First-principles data

According to WC+SOC, t-hafnium oxide (under an applied pressure of 4 GPa) has a theoretical band gap of 4.5 eV. When HfO2 (monoclinic, P21/c) at ambient pressure is measured, the band gap is 5.7 eV. According to SevenNet-0 (machine-learned potential), YCd$_2$InO$_5$ (No. 194) has a volume of 16 Å³/atom. At the PET-MAD-S 1.6 (machine-learned potential) level, cubic zirconium oxysulfide (ε_[111] = +1.5%, uniaxial) shows a volume of 16 Å³/atom. Measurements on unstrained ZrOS (P213) find a volume of 15.40 Å³/atom (diffraction). According to PBE0@PBE, WMoS$_3$Se (No. 156) has a theoretical band gap of 1.9 eV. According to r²SCAN+D3(BJ), NbCl$_2$I$_2$ (No. 71) has a mean electron mass of 1.66 m_e. According to MACE-MPA-0 (machine-learned potential), CuIn$_2$GeO$_6$ (No. 187) has a bulk modulus of 148 GPa. According to PBEsol, AlAg (No. 166) has an energy of formation of -0.1 eV/atom. According to LDA, lonsdaleite (carbon) (No. 194) (under an applied pressure of 2 GPa) has a mean electron mass of 0.37 m_e. Experimentally, C (diamond, Fd-3m) at ambient pressure has an electron mass of 0.386 m_e (single crystal, conductivity, time-resolved cyclotron resonance). According to B3PW91, GeSi$_2$ (No. 164) has a theoretical smallest direct gap of 2.330 eV. According to LDA, manganese bismuth (MnBi) (No. 194) (+2.4% (0001) biaxial strain) has a density of states within about 0.2 eV of the Fermi level of 0.613 states/eV per atom, a mean Fermi velocity of 4.649 10⁵ m/s, a spin polarisation near the Fermi level of -0.02 % and a largest spin moment on one atom of 3.297 μB. In experiments on unstrained MnBi (NiAs type, P63/mmc), the ordered moment is 3.95 μB (for Mn, neutron diffraction). According to PET-OMat-S (machine-learned potential), niobium phosphide (NbP) (No. 109) has a shear modulus (Hill average) of 107.6 GPa, a Young's modulus (Hill average) of 269.2 GPa, an elastic constant C11 of 314.1 GPa, an elastic constant C12 of 149.2 GPa, an elastic constant C13 of 116.1 GPa and an elastic constant C33 of 251.7 GPa. Measurements on NbP (I41md) find a C11 of 350 GPa (tetragonal non-centrosymmetric, single crystal, 77 K, ultrasound pulse-echo) and a C33 of 280 GPa (tetragonal, 1.8 K, ultrasound pulse-echo with density). According to r²SCAN+rVV10, HfSi$_2$GeO$_8$ (No. 6) (remark: without LO-TO splitting) has a top optical phonon of 1065 cm-1. According to PET-OMAD-S (machine-learned potential), YInGa$_2$O$_6$ (No. 8) (ε_[100] = +2.4%, uniaxial) has an energy relative to the unstrained cell of 2.448 meV/atom and a uniaxial stress, positive in tension of 2.744 GPa. According to PW91, an isolated sheet of CuAlI$_4$ (biaxial in-plane strain ε = +1%) has an ionization energy of 4.9 eV. According to LDA, WTiO$_4$ (No. 65) (-1% (010) biaxial strain) has a density of states within about 0.2 eV of the Fermi level of 0.592 states/eV per atom. At the PBE level, NiCu$_2$Zn (No. 123) (under an applied pressure of 4 GPa) shows a change in volume of -2.591 %. At the PET-OMat-S (machine-learned potential) level, ScNbFe$_4$ (No. 187) (remark: without LO-TO splitting) shows a top optical phonon of 334 cm-1. According to HSE03, Al$_2$B$_2$N$_3$P (No. 187) has a theoretical smallest direct gap of 1.159 eV. According to PBE, B1 indium nitride (constrained to the HfN lattice) has a shear modulus (Hill average) of 130.2 GPa, a Young's modulus (Hill average) of 335.6 GPa, an elastic constant C11 of 438.2 GPa, an elastic constant C12 of 177.8 GPa and an elastic constant C44 of 130.3 GPa. At the MACE-MPA-0 (machine-learned potential) level, wurtzite beryllium selenide shows a volume of 18 Å³/atom. At the PBEsol level, Ag$_2$GaAlO$_4$ (No. 164) shows a lowest optical phonon at the zone centre (negative if imaginary) of 41.31 cm⁻¹, a mean electronic relative permittivity of 6.091, a long-wavelength refractive index (mean over directions) of 2.468 and a birefringence (extraordinary less ordinary index) of -0.164. At the HSE06@PBE level, lanthanum lutetium oxide (LaLuO$_3$) (No. 62) shows a theoretical band gap of 7.5 eV. Experiment gives it an optical gap of 5.6 eV (perovskite). At the LAK level, Bi$_2$MnAlO$_6$ (No. 146) shows a net moment of 0.4 μB/atom. At the HSE06@PBE level, Ge$_4$S$_2$SeTe (No. 6) (ε_[100] = +1%, uniaxial) shows a theoretical band gap of 1.1 eV.